First-principles data

With DFT-r2SCAN, we obtain for CoIr₂Zn (P-6m2) a formation energy of -0.11 eV/atom. With DFT-r2SCAN, we obtain for Ca2(Se2O5)(SeO3) (P-1) a formation energy of -1.76 eV/atom. Calculations on Tl₂Sn₂S₅ (C2/c) with r2SCAN+rVV10 yield a volume of 26.0 Å³/atom. Experiment gives it a volume of 25.97 Å³/atom (diffraction). Calculations on NaBa₈Sr₆Gd(O₂)₁₆ (P1) with DFT-r2SCAN yield a density of 5.15 g/cm³, an energy above competing phases of 42 meV/atom and a cohesive energy of 4.60 eV/atom. Calculations on Hf₂OsSi₂ (C2/m) with DFT-r2SCAN yield a shear modulus of 107 GPa and a Young's modulus of 270 GPa. With DFT-r2SCAN, we obtain for PdHfS2 (P3m1) a magnetic moment of 0.00 μB/atom. With DFT-r2SCAN, we obtain for CuAlP₄ (P2₁/c) a volume of 19.0 Å³/atom. Calculations on Ti3O2N2 (R-3m) with DFT-r2SCAN yield a volume of 10.7 Å³/atom. Calculations on Mg₆Cd₆Sn₁₂BiP₂₃ (P1) with HSEsol yield a formation energy of -0.24 eV/atom. Calculations on Li₆Sn₈SbBr₂₄ (C2/c) with HSEsol yield a computed least direct gap of 1.79 eV, a computed band gap with spin-orbit coupling of 1.73 eV, a density of 4.07 g/cm³ and an energy above competing phases of 66 meV/atom. Calculations on LiHg2InS4 (Pmn21) with r2SCAN+rVV10 yield a magnetic moment of 0.00 μB/atom. Calculations on MgMnGa₂ (110) (P4/mmm) with DFT-r2SCAN yield a work function of 3.96 eV. Calculations on Pb₆La₂HfSn₂Te₁₃ (P-1) with r2SCAN+rVV10 yield a density of 6.98 g/cm³, an energy above competing phases of 59 meV/atom and a cohesive energy of 3.80 eV/atom. Calculations on K4Pd3Se2 (P-3m1) with DFT-r2SCAN yield a formation energy of -0.71 eV/atom. With DFT-r2SCAN, we obtain for TaAl₂Si (I4/mmm) a formation energy of -0.23 eV/atom. With DFT-r2SCAN, we obtain for Ni₂CuSi (Fm-3m) a formation energy of -0.33 eV/atom. With r2SCAN+rVV10, we obtain for NaHf₅Ge₅Sb₅ (P4/nmm) a mean surface energy of the equilibrium shape of 0.67 J/m², a share of the equilibrium shape on its main form of face of 67 %, a flatness of the equilibrium shape of 4.11, an elongation of the equilibrium shape of 1, a sphericity of the equilibrium shape of 0.67 and a formation energy of a 5 nm particle of -0.378 eV per atom. With DFT-r2SCAN, we obtain for a neutral Fe monovacancy (VFe) in FeRuAl₄ (F222) (Fe-rich) a formation energy of 2.06 eV. With r2SCAN+rVV10, we obtain for ordered ZnBe₄Se₃.₅S₁.₅ (101) (P1) a surface energy of 0.66 J/m2. Calculations on a neutral Mn monovacancy (VMn) in Mn₇Ni₈Al₅ (R3m) (Mn-rich) with DFT-r2SCAN yield a formation energy of 0.15 eV. Calculations on LaYAl₂O₆ (Pmn2₁) with DFT-r2SCAN yield a volume of 10.6 Å³/atom. Calculations on ScZrFe₄ (211) (F-43m) with DFT-r2SCAN yield a surface energy of 2.32 J/m2. Calculations on AgAuTeS₃ (110) (P2₁/m) with DFT-r2SCAN yield a surface energy of 0.30 J/m2. Calculations on the (011) surface of Mg2InAl3Te4Se4 (P2) with r2SCAN+rVV10 (remark: may be polar) yield a surface energy of 0.61 J/m2.